Formula & Space group & System & Functional & Remark & Result & lab value \\
\hline
PtAg$_3$Zn$_4$ & P4/mmm, No. 123 & - & SevenNet-l3i5 (machine-learned potential) & - & Voigt–Reuss–Hill shear modulus 8.28 GPa; modulus of elasticity (Hill average) 24.19 GPa; stiffness matrix element C11 106.3 GPa; stiffness matrix element C12 105.0 GPa; stiffness matrix element C13 98.67 GPa; stiffness matrix element C33 112.3 GPa & - \\
KNaMg$_2$Bi$_2$ & P4mm, No. 99 & - & DFT-HSE06 & - & conduction-band effective mass 0.07 m_0 & - \\
YSc$_2$Rh$_3$ & P4/mmm, No. 123 & - & PET-OMAD-S (machine-learned potential) & - & stiffness matrix element C44 48.37 GPa; Hill-averaged Poisson ratio 0.349; polycrystalline longitudinal sound velocity 4.869 km/s; shear sound speed (polycrystalline) 2.347 km/s; Debye temperature derived from elastic moduli 304.5 K & - \\
Cu$_2$ZnSnSeTe$_3$ & Cm, No. 8 & - & DFT-PBEsol & - & bulk modulus B$_0$ 56 GPa & - \\
Ti$_2$SnS$_5$Te & P1, No. 1 & - & r²SCAN+SOC & - & near-Fermi-level density of states (DOS, window half-width ≈ 0.2 eV) 0.125 states/eV per atom & - \\
MnCoNiSn & F$\bar{4}$3m, No. 216 & in the MnCoNiAl lattice & LDA+SOC & - & near-Fermi-level density of states (DOS, window half-width ≈ 0.2 eV) 0.903 states/eV per atom; maximum atom-resolved spin moment 2.942 μB; largest orbital moment magnitude on any atom 0.030 μB & - \\
CsKBrI & R3m, No. 160 & +2% axial strain in the [0001] direction & PET-OMat-S (machine-learned potential) & - & energy difference ΔE with respect to the unstrained lattice 0.628 meV/atom; uniaxial stress (tension positive) 0.208 GPa & - \\
Nb$_2$Mn$_3$Si & R$\bar{3}$m, No. 166 & - & DFT-PBEsol & - & frequency of the lowest Γ-point optical mode (negative values denote imaginary frequencies) 162.7 cm⁻¹ & - \\
BaAuP & P63/mmc & - & DFT-PBEsol & doubtful & phonon resistivity ρ$_{ph}$ perpendicular to c at T = 300 K 51.76 μΩ-cm; phonon-limited resistivity along the c axis at 300 K 132.1 μΩ-cm; electron-phonon coupling constant λ 0.152; 300 K electron mean free path 12.74 nm & - \\
LuTi$_2$Ga$_4$ & I4/mmm, No. 139 & +2.4% axial strain in the [001] direction & PET-OMAD-S (machine-learned potential) & - & cell volume per atom 17.0 A^3/atom & - \\
PNO$_2$F$_6$ & Cmmm, No. 65 & - & SevenNet-0+D3(BJ) (machine-learned potential) & without LO-TO splitting & highest optical phonon frequency at Γ 2477 cm⁻¹ & - \\
MoP & P$\bar{6}$m2, No. 187 & - & GW (G0W0 from PBE) & - & near-Fermi-level density of states (DOS, window half-width ≈ 0.2 eV) 0.405 states/eV per atom; average band velocity magnitude at E$_F$ 6.263 10⁵ m/s & - \\
SrMoO$_4$ & P4/nbm, No. 125 & - & DFT-PBEsol & - & cell volume per atom 14.3 A^3/atom & SrMoO4 (I41/a): volume 14.55 Å³/atom (diffraction) \\
MgPt$_2$Al & P4/mmm, No. 123 & - & HISS & - & Debye temperature derived from elastic moduli 347.0 K & - \\
InZn2Sn & Fm-3m & - & DFT-r2SCAN & - & ΔE$_f$ 0.23 eV atom⁻¹ & - \\
TlCdFBr$_2$ & P2$_1$/m, No. 11 & - & DFT-HSE06 & - & calculated lowest direct bandgap 4.082 eV & - \\
V$_3$S$_2$ & I4/mmm, No. 139 & - & r²SCAN+D3(BJ) & - & frequency of the lowest Γ-point optical mode (negative values denote imaginary frequencies) 83.92 cm⁻¹ & - \\
Ag$_2$Pt$_5$Cu & I4/mmm, No. 139 & - & DFT-PBEsol & - & ΔE$_f$ 0.01 eV atom⁻¹ & - \\
MgYSn2 & P4/mmm & - & DFT-PBEsol & - & calculated electronic band gap 0.00 eV & - \\
ordered In$_{0.5}$Al$_{0.5}$P & P3m1, No. 156 & - & DFT (LDA) & - & calculated lowest direct bandgap 1.572 eV & In0.5Al0.5P (alloy, F-43m): smallest direct gap 2.61 eV (film, 6e+17 carriers per cm³, p-type cladding layer in laser structure, photoreflectance) \\
SrCuPtGe$_2$ & I$\bar{4}$m2, No. 119 & - & DFT-r2SCAN & - & c-axis resistivity–mean free path product 13.12 10⁻¹⁶ Ω m² & - \\
Cd$_3$Cu & Pmm2, No. 25 & - & DFT (LDA) & - & cell volume per atom 17.3 A^3/atom & - \\
AuSbO$_4$ & I$\bar{4}$, No. 82 & - & DFT-PBEsol & doubtful: two programs disagree under PBEsol & calculated electronic band gap 1.37 eV & - \\
TiTaCu & P4/nmm, No. 129 & at a pressure of 3 GPa & DFT-r2SCAN & - & cell volume per atom 15.2 A^3/atom & - \\